DFT results

Within DFT (LDA), Pb2SnSeTe2 (P3m1) is found to have a theoretical widest gap in the density of states around EF of 0.457 eV and a theoretical energy gap between occupied and unoccupied states of 0.457 eV.
MnO2 (Fd-3m) was studied in DFT-PBEsol (remark: not the ground state), where its largest single-site spin moment (m_max) equals 2.600 Bohr magnetons. When MnO2 (rutile, P42/mnm) is measured, the ordered moment is 2.34 μB (for Mn, neutron scattering).
monoclinic LiBaPO4 was studied in hybrid DFT (HSE06), where its a-axis length equals 5.134 Å, its lattice parameter b equals 8.876 Å and its c lattice constant equals 8.681 Å.
Within rev-vdW-DF2, a neutral Pt vacancy (site 3 of 3) in Pt5AgZn6 (Cmmm) (36-atom cell) is found to have a D(E) averaged from about 0.4 eV below to about 0.4 eV above EF of 0.232 states/eV per atom.
Ge substituting for Ga in ScZn2Ga (P4/mmm) (12.5% Ge) was studied in hybrid DFT (HSE06), where its D(E) averaged from about 0.4 eV below to about 0.4 eV above EF equals 0.409 states/eV per atom.
Within DFT-PBEsol, a (100) film of La2Ru2Ga2C (about 13 Å thick (on the ordered crystal's own axes), with Al for the outermost Ga) is found to have a work function φ of 3.76 eV.
Within HSE06+D3, Zr2N2AtI (C2/c) is found to have a volumetric mass density of 6.026 g/cm^3, an average nearest-neighbor distance of 2.426 Å, an a-axis length of 7.494 Å, a lattice parameter b of 19.67 Å, a c lattice constant of 5.548 Å and a lattice parameter β (conventional cell) of 132.5 degrees.
Ga4Al2N3AsP2 (R3) was studied in DFT (r2SCAN), where its formation energy equals -0.47 eV atom⁻¹.
CdZn3S2Se2 (Cm) was studied in PET-OMat-S (machine-learned potential), where its VRH shear modulus G equals 25.57 GPa, its aggregate Young's modulus Y (VRH) equals 66.78 GPa, its Hill-averaged Poisson ratio equals 0.306, its polycrystalline P-wave velocity equals 4.400 km s⁻¹, its speed of sound (shear waves, polycrystal) equals 2.326 km s⁻¹ and its Debye temperature from elastic wave velocities equals 271.0 K.
The neutral V_Ru defect in La2Ru2GeSi (P4mm) (24-atom simulation cell) was studied in optB88-vdW, where its D(E) averaged from about 0.4 eV below to about 0.4 eV above EF equals 0.736 states/eV per atom.
VRh3(0001) surface (P63/mmc) (12.8 Å thick) was studied in hybrid DFT (HSE06), where its theoretical VBM–CBM gap equals 0.00 eV.
Rb5Cl4I(100) surface (I4/mmm) (9.6 Å thick) was studied in PET-OMat-S (machine-learned potential), where its γ_surf equals 0.16 J/m².
Within DFT (r2SCAN), ScIn3S6 (P21/m) is found to have a hole conductivity effective mass (directional harmonic mean) of 1.165 m0.
Within hybrid DFT (HSE06), La6GeTe5(010) surface (C2/m) (20.2 Å thick) is found to have a theoretical VBM–CBM gap of 0.00 eV.
A film with its surfaces parallel to the (110) planes of Nb3Au2 (ca. 10 Å thick, outermost niobium exchanged for titanium) was studied in DFT (r2SCAN) (remark: doubtful), where its work function φ equals 4.34 eV.
Within vdW-DF2, CaZn2Sn2 (P4/nmm) is found to have a D(E) averaged from about 0.4 eV below to about 0.4 eV above EF of 0.252 states/eV per atom.
CdIn4Sb4S(11-20) surface (R3m) (6.8 Å thick) was studied in SevenNet-0 (machine-learned potential), where its γ_surf equals 0.28 J/m².
Within r2SCAN+SOC, PdAu3Cu2In3(10-10) surface (P-62m) (19.8 Å thick) (remark: doubtful: it includes the strain energy of another functional's geometry) is found to have a γ_surf of 1.02 J/m².
The Zn_Cu defect (site 3 of 3) in PdCu6 (R-3m) (1 out of 24) was studied in DFT (r2SCAN), where its D(E) averaged from about 0.4 eV below to about 0.4 eV above EF equals 0.288 states/eV per atom.
Within DFT-PBEsol, InGe3 (I4/mmm) is found to have an atomic volume of 20.0 Å³/atom.
The (100) surface of AuAg2 (Immm) (8.5 Å film) was studied in r2SCAN+SOC (remark: doubtful), where its D(E) averaged from about 0.2 eV below to about 0.2 eV above EF equals 0.278 states/eV per atom.
Within DFT (r2SCAN), the (11-20) surface of Ag3Cu4 (R-3m) (5.5 Å film) (remark: doubtful: the k-mesh, or the interpolation on it, may be too coarse) is found to have a work function φ of 4.24 eV.
Within DD-RSH-CAM, BaPb2Br3I3 (P-6) is found to have a theoretical VBM–CBM gap of 3.87 eV.
The Sb_Te defect (7-fold site) in KNaPtTe2 (Cmc21) (1 out of 12) was studied in r2SCAN0, where its theoretical energy gap between occupied and unoccupied states equals 1.654 eV, its total magnetic moment per cell equals 1 Bohr magnetons and its largest single-site spin moment (m_max) equals 0.293 Bohr magnetons.